First-principles data

- SrCuPS4 [I-4]: r²SCAN+rVV10 formation energy -0.9 eV per atom
- Eu(OH)I [C2/m]: HSE06 calculated VBM–CBM gap 2.7 eV
- Cr2Co5Ni4 [C2/m]: r2SCAN ωp 2.66 eV, RMS Fermi velocity 1.85 ×10⁵ m/s, product of electrical resistivity ρ and carrier mean free path λ 15.2 ×10⁻¹⁶ Ω m², minimum plasma energy ħω_p 2.41 eV, highest plasma frequency ωp in any direction 2.98 eV, best-axis ρλ 11.7 ×10⁻¹⁶ Ω m²
- Sr2CdRuO6 [C2/m]: r2SCAN resistivity × MFP, worst axis 66.3 ×10⁻¹⁶ Ω m², transport spin polarisation 100 %
- Y2AuO2 [I4/mmm]: r2SCAN average volume of yttrium atoms by Bader partitioning 13.8 Å³, average volume of gold atoms by Bader partitioning 35.2 Å³, average volume of oxygen atoms by Bader partitioning 13.0 Å³
- Mg2Co5SnB2 [P4/mbm]: r2SCAN resistivity × MFP, worst axis 53.9 ×10⁻¹⁶ Ω m², transport spin polarisation -13 %
- Mg9Si5 [P6_3/m]: r²SCAN + SOC r²SCAN bandgap including SOC 0.06 eV
- Cs3Sn2I2Cl5 [I4/mmm]: r²SCAN+rVV10 shifted to the HSE06 gap refractive index at 589 nm (E ⊥ c) 2.29, refractive index n in the crystallographic c direction at λ = 589 nm 2.35
- TaNb4Cu4Si4 [I4/m]: r2SCAN absorption cross section per particle volume (C_abs/V) for a small sphere immersed in water, 400 to 700 nm 13 μm²/μm³, absorption cross section per particle volume (C_abs/V) for a small sphere immersed in water, 700 to 1350 nm 4.4 μm²/μm³
- CsNaAl2Br8 [R-3]: r²SCAN+rVV10 hole eff. mass (ab plane) 9.5 m0, m*h,∥c 7.0 m0
- Ca2Co12P7 [P-6]: r2SCAN resistivity × MFP, worst axis 115 ×10⁻¹⁶ Ω m², transport spin polarisation 48 %
- Pd8As2Se [C2/m]: r2SCAN resistivity × MFP, worst axis 22.0 ×10⁻¹⁶ Ω m²
- Y2NiRuAl [Imm2]: r2SCAN unscreened Drude ħω_p 3.36 eV, minimum unscreened plasma energy over polarizations 2.43 eV, ħω of the lowest plasmon 13.66 eV, total solar absorptance of an opaque surface 42 %, luminous transmittance of a 10 nm thick film 22 %, energy width ΔE of the hyperbolic window 0.00 eV
- TiTa4S8 [P6_3/mmc]: r2SCAN ωp 1.36 eV, RMS Fermi velocity 1.94 ×10⁵ m/s, product of electrical resistivity ρ and carrier mean free path λ 58.6 ×10⁻¹⁶ Ω m², minimum plasma energy ħω_p 1.13 eV, highest plasma frequency ωp in any direction 1.46 eV, best-axis ρλ 48.6 ×10⁻¹⁶ Ω m²
- MoZn13 [C2/m]: r2SCAN ωp 3.58 eV, RMS Fermi velocity 5.81 ×10⁵ m/s, product of electrical resistivity ρ and carrier mean free path λ 24.0 ×10⁻¹⁶ Ω m², minimum plasma energy ħω_p 3.01 eV, highest plasma frequency ωp in any direction 4.35 eV, best-axis ρλ 17.1 ×10⁻¹⁶ Ω m²
- Ag6ClF7 [R3]: r2SCAN Ag–F nearest-neighbor distance 2.19 Å, Ag–Cl nearest-neighbor distance 2.56 Å
- La2ThSe5 [Pnma]: r²SCAN+rVV10 shifted to the HSE06 gap long-wavelength refractive index 2.84, high-frequency dielectric constant 8.05, n(589 nm) 3.15, long-wavelength Δn 0.031, birefringence value (Δn) at λ = 589 nm 0.063, E_onset (direct absorption, α = 1/μm) 2.40 eV
- Y3Cu2Zn4 [C2/m]: r2SCAN ωp 4.62 eV, RMS Fermi velocity 4.48 ×10⁵ m/s, product of electrical resistivity ρ and carrier mean free path λ 11.5 ×10⁻¹⁶ Ω m², minimum plasma energy ħω_p 4.22 eV, highest plasma frequency ωp in any direction 5.07 eV, best-axis ρλ 10.5 ×10⁻¹⁶ Ω m²
- BaAlSn [P63/mmc]: r2SCAN Ba 5p electron count per atom (filled states) 6.0, normalized first moment of the occupied Ba 5p projected density of states about EF -13.93 eV, Al 3p electron count per atom (filled states) 2.5, normalized first moment of the occupied Al 3p projected density of states about EF -2.71 eV, Sn 5s electron count per atom (filled states) 1.3, normalized first moment of the occupied Sn 5s projected density of states about EF -7.84 eV
- LaNiRuAs2 [P4/nmm]: r2SCAN elastic stiffness constant C11 210 GPa, elastic stiffness constant C12 118 GPa, elastic stiffness constant C13 92.7 GPa, elastic stiffness constant C33 213 GPa, elastic stiffness constant C44 80.0 GPa, elastic stiffness constant C66 74.0 GPa
- ordered BaMgSn0.5Si0.5 [P4mm]: r2SCAN formation energy -0.6 eV per atom
- Na3MnRh2S6 [C2/m]: HSE06 calculated smallest direct gap 1.07 eV
- Ge3As2Te6 [R-3m]: r²SCAN+rVV10 formation energy 0.0 eV per atom
- Cm6TeO12 [R-3]: r2SCAN calculated smallest direct gap 1.89 eV
- Zr2AuZn6 [P-3m1]: r2SCAN resistivity × MFP, worst axis 13.8 ×10⁻¹⁶ Ω m²
- TaNi2Zn [Fm-3m]: r2SCAN (remark: metallic, and in good metals electrons carry most of the heat) ratio of bulk modulus to shear modulus 3.66, speed of longitudinal sound waves 4.92 km s⁻¹, shear wave velocity 2.20 km s⁻¹, average acoustic velocity 2.48 km s⁻¹, Debye characteristic temperature 316 K, theoretical minimum κL 0.95 W/(m·K)
- YNi3Zn9 [C2/m]: r2SCAN formation energy -0.3 eV per atom
- distorted trirutile CrTa2O6: r²SCAN+U a-axis hole effective mass 1.4 m0, hole effective mass along b 1.4 m0, hole effective mass perpendicular to the ab plane 35 m0
- YZr2Ir3 [P4/mmm]: r2SCAN calculated band-gap energy (incl. SOC) 0.00 eV
- C10H26IKN2O6 [P-1]: r²SCAN+rVV10 volume per atom 9 Å^3/atom [expt.: volume = 9.58 Å³/atom (293 K, diffraction)]
- RbCu(BF4)2 [R-3]: r²SCAN shifted to the HSE06 gap long-wavelength refractive index 1.38, high-frequency dielectric constant 1.92, n(589 nm) 1.39, long-wavelength Δn 0.002, birefringence value (Δn) at λ = 589 nm 0.002, Abbe number (νd) 110
- Ca2BiCrO6 [Cmc2_1]: r²SCAN+U elastic stiffness constant C11 143 GPa, elastic stiffness constant C12 30.6 GPa, elastic stiffness constant C13 53.7 GPa, elastic stiffness constant C22 91.0 GPa, elastic stiffness constant C23 56.0 GPa, elastic stiffness constant C33 189 GPa